Computed values

LDA predicts that a sheet of 2H-TaS2 (2-layer stack) has a density of states within about 0.2 eV of the Fermi level of 0.746 states/eV per atom. PBEsol gives the (010) surface of CoCuSi2 (space group Pmc21) (17.0 Å film) a surface energy of 1.9 J/m². PBE predicts that the (100) face of TaTiGe2Si2 (space group #5) (film thickness 6.5 Å) has a work function of 4.3 eV. PBE predicts that a (110) film of PdMg (≈9 Å thick, Mg → Al substitution at the outermost Mg sites) has a mean distance to the nearest neighbour of 2.652 Å, a height between the outermost atoms of 6.571 Å and a distance from a replaced site to the nearest atom of the rest of the film of 2.617 Å. PBEsol gives a neutral C-site vacancy (V_C) (site 2 of 6) in HfSiC2 (space group #156) (36-atom supercell, referenced to the pure elements) a formation energy of 1.9 eV. LDA predicts that the (100) surface of In3AsSb2 (space group I-4m2) (4.5 Å film) has an electron affinity of 4.2 eV. LDA gives the (110) face of TaTiSi4 (space group #22) (film thickness 8.2 Å) a mean distance to the nearest neighbour of 2.491 Å, a distance between the film's outermost nuclei of 7.197 Å and a shortest distance between two atoms of 2.455 Å. PBEsol+SOC predicts that fcc La has a calculated band gap of 0.0 eV. When La (Fm-3m) is measured, the band gap is 0 eV (a metal, no gap). HSE06@PBE gives the (100) face of R-Nb2O5 (film thickness 19.4 Å) an ionization energy of 7.1 eV. As measured, Nb2O5 (phase not stated) has an ionisation energy of 7.79 eV. PBEsol predicts that the (11-20) face of Ga3P2As (space group #156) (film thickness 7.8 Å) has a surface energy of 0.8 J/m². PBE gives MoAsF (space group #160) a calculated smallest direct gap of 1.324 eV. HSE06@PBE gives SnGeS2 (space group #11) a calculated band gap of 1.3 eV. RPBE predicts that the (001) face of orthorhombic PtSi (film thickness 6.0 Å) has a density of states within about 0.2 eV of the Fermi level of 0.524 states/eV per atom. PBEsol gives SnSiO4 (space group #22) (remark: doubtful: it includes the strain energy of another functional's geometry) a formation energy of -2.0 eV per atom. PBE predicts that a (10-10) film of GaAs (≈10 Å thick, As → N substitution at the outermost As sites) has a calculated smallest direct gap of 0.186 eV. PBEsol predicts that the (100) face of Zn2CdS2Se (space group #44) (film thickness 7.9 Å) has a calculated band gap of 1.9 eV. r²SCAN gives a substitutional As impurity at the Fe site (As_Fe) in Fe8NiCo3 (space group #221) (substitution level 1/16) a density of states within about 0.4 eV of the Fermi level of 0.513 states/eV per atom, a spin polarisation near the Fermi level of -48.67 %, a net spin moment of the cell of 53.67 μB and a largest spin moment on one atom of 3.004 μB. HSE03 predicts that Li12Cl9IBr2 (space group #12) has a calculated band gap of 5.4 eV. HSE06@PBE gives a sheet of Sn2ZrHfS8 (space group #6) (layer count 1) a calculated band gap of 2.3 eV. GLLB-SC gives the (10-10) surface of wurtzite ZnO (space group P63mc) (8.5 Å film) a calculated band gap of 2.6 eV. As measured, bulk ZnO (P63mc) has a band gap of 3.2 eV (300 K). rigid-ion Morse (force field) predicts that the (0001) face of alpha-quartz SiO2 (space group #154) (film thickness 16.4 Å) has a surface energy of 2.6 J/m². In experiments on SiO2 (quartz, P3121), the mean surface energy is 0.78 J/m² (powder). PBE gives a substitutional Cu impurity at the Zn site (Cu_Zn) in cubic perovskite ZnKF3 (substitution level 1/8) a lattice constant a of 4.124 Å, a mean distance from the doped site to its 6 nearest neighbours of 2.065 Å and a change in volume per atom of -0.265 %. r²SCAN predicts that neutral Al on the Ru site (Al_Ru) in Al4CuRu (space group #166) (24-atom supercell, referenced to the pure elements) (remark: doubtful: it includes the strain energy of another functional's geometry) has a formation energy of 1.5 eV. PBE+D3(BJ) gives a substitutional P impurity at the O site (P_O) (site 1 of 2) in GeSiO4 (space group #20) (substitution level 1/16) (remark: doubtful: it includes the strain energy of another functional's geometry) a substitution energy of 5.2 eV.